We ran GGA-PBE on trigonal Fe₃Co₂Ni [No. 164] and found that its net moment is 2.1 μB per atom.
When YAlO3 [I4/mcm] (at 2 GPa) is calculated with GGA-PBEsol, the density is 5.501 g/cm³, the mean distance to the nearest neighbour is 1.955 Å and the shortest distance from Al to another atom is 1.851 Å. Experiment gives YAlO3 (orthorhombic, Pnma) a density of 5.35 g/cm³ (single crystal, undoped).
When PbSiGe2 [Pmm2] (+1.6% uniaxial strain along [100]) is calculated with GGA-PBEsol, the computed band gap is 0.0 eV.
We ran WC on tetragonal Ga₂PAs [No. 115] and found that its computed band gap is 1.0 eV. In the lab, Ga2PAs (alloy, F-43m) shows a band gap of 2.0 eV (300 K).
When tetragonal Fe₂Pt₂Pd₃ [No. 139] is calculated with MACE-MPA-0 (machine-learned potential), the elastic constant C44 is 94.35 GPa, the Poisson's ratio (Hill average) is 0.356, the longitudinal speed of sound in a polycrystal is 4.322 km/s, the transverse speed of sound in a polycrystal is 2.045 km/s and the elastic Debye temperature is 280.0 K.
We ran r2SCAN+rVV10 on cubic YCd₃ [No. 225] (3 GPa) and found that its volume is 21 Å³ per atom. In the lab, YCd3 (Fm-3m) at ambient pressure shows a volume of 25.45 Å³/atom (diffraction).
We ran PET-OMAD-S (machine-learned potential) on NbW2Si6 [C222] (+3% uniaxial strain along [100]) and found that its energy relative to the unstrained cell is 11.27 meV/atom and its uniaxial stress, positive in tension is 8.555 GPa.
We ran DFT-LDA on monoclinic TiV₃O₈ [No. 12] (+2.25% shear deformation between [100] and [010]) and found that its computed band gap is 0.0 eV.
We ran PBE0 on tetragonal In₂GaPSb₂ [No. 119] and found that its computed smallest direct gap is 1.006 eV.
We ran GGA-PBEsol on cubic AlVRe₂ [No. 216] and found that its density of states at the Fermi level is 0.942 states/eV per atom and its mean Fermi velocity is 3.722 10⁵ m/s.
We ran GGA-PBEsol on cubic NaOs₂O₆ [No. 227] and found that its density of states within about 0.4 eV of the Fermi level is 0.587 states/eV per atom.
When orthorhombic lanthanum dititanate [No. 36] (-3.6% strain along [010], no Poisson relaxation) is calculated with GGA-PBEsol (remark: doubtful), the hole mass (harmonic mean over directions) is 1.994 m_e.
We ran GGA-PBEsol on orthorhombic HfGeSi₂O₈ [No. 71] and found that its energy of formation is -2.6 eV per atom.
When cubic cesium thallium trichloride (CsTlCl₃) [No. 225] (uniaxial strain ε = -1% along [110]) is calculated with DFT-LDA (remark: doubtful), the mean electron mass is 0.28 electron masses.
We ran PET-OMat-S (machine-learned potential) on orthorhombic Mg₂Cd₂SSeTe₂ [No. 25] ((001) in-plane biaxial strain of +0.5%) and found that its volume is 31 Å³ per atom.
We ran r2SCAN meta-GGA on monoclinic hafnium zirconate (HfZrO₄) [No. 7] (+2% biaxial strain in (100), no Poisson relaxation) and found that its hole mass (harmonic mean over directions) is 2.774 m_e.
When tetragonal IrPtSi₄ [No. 123] is calculated with GGA-PBE, the lattice constant a is 4.079 Å, the lattice constant c is 5.746 Å, the density is 8.679 g/cm³, the mean distance to the nearest neighbour is 2.483 Å, the shortest distance from Si to its first shell of neighbours is 2.477 Å and the longest distance from Si to its first shell of neighbours is 2.936 Å.
We ran GGA-PBE on orthorhombic disodium disilicate (Na₂Si₂O₅) [No. 37] ((001) in-plane biaxial strain of -0.5%) and found that its computed smallest direct gap is 4.485 eV.
When tetragonal WMoGeSi₃ [No. 99] is calculated with SCAN (remark: doubtful: it includes the strain energy of another functional's geometry), the energy of formation is -0.3 eV per atom.
We ran GGA-PBE on monoclinic PdPt₃Ge₄ [No. 6] ((010) in-plane biaxial strain of +0.75%) and found that its lattice constant a is 5.866 Å, its lattice constant b is 3.678 Å, its lattice constant c is 6.260 Å, its density is 12.08 g/cm³, its mean distance to the nearest neighbour is 2.519 Å and its shortest distance from Ge to its first shell of neighbours is 2.512 Å.
We ran PBE0 on rock-salt barium monoselenide [No. 225] (uniaxial strain ε = +1.2% along [111]) and found that its computed smallest direct gap is 3.773 eV. As measured, unstrained BaSe (NaCl structure, Fm-3m) has a smallest direct gap of 3.66 eV (2 K, at X).
We ran GGA-PBEsol on tetragonal WMoO₆ [No. 103] ((001) in-plane biaxial strain of -1.6%) and found that its volume is 13 Å³ per atom.
We ran GGA-PBEsol on orthorhombic Ti₂TaCo₆Al₃ [No. 25] and found that its net moment is 0.0 μB per atom.
We ran GGA-PBEsol on Co4HfTaGe4 [Cmmm] and found that its volume is 14 Å³ per atom.
When Cu [Fm-3m] is calculated with PET-OMat-S (machine-learned potential), the bulk modulus is 145 GPa. As measured, it has a bulk modulus of 140 GPa (293 K, soft).
We ran GGA-PBE on Cu2ScAlO4 [P2/m] and found that its mean electron mass is 0.68 electron masses.
When tetragonal FeYAsS [No. 129] (nonmagnetic calculation) is calculated with GGA-PBE, the lattice constant a is 4.090 Å, the lattice constant c is 8.635 Å, the density is 5.788 g/cm³ and the mean distance to the nearest neighbour is 2.541 Å.
When wurtzite InAs [P63mc] (+1% biaxial strain in the (0001) plane, other dimensions held) is calculated with SevenNet-0 (machine-learned potential), the lowest optical phonon at the zone centre (negative if imaginary) is 44.43 cm⁻¹.
We ran GGA-PBE on tetragonal yttrium orthotantalate (YTaO₄) [No. 115] and found that its computed smallest direct gap is 2.912 eV. In experiments on YTaO4 (C2/c), the band gap is 5.0 eV (transmittance).
When rhombohedral Zn₃GeO₄ [No. 160] ((0001) in-plane biaxial strain of +1.5%) is calculated with r2SCAN+rVV10, the strain normal to the (0001) plane is -1.173 %.
We ran DFT-LDA on rhombohedral CoCu [No. 166] (remark: doubtful: it includes the strain energy of another functional's geometry) and found that its energy relative to the Cmmm structure is -64.37 meV/atom.
We ran GGA-PBE on orthorhombic Au₄PbSnP₄ [No. 38] (-2.25% biaxial strain in (001), no Poisson relaxation) and found that its mean distance to the nearest neighbour is 2.381 Å, its shortest distance from Pb to its first shell of neighbours is 2.907 Å and its longest distance from Pb to its first shell of neighbours is 3.289 Å.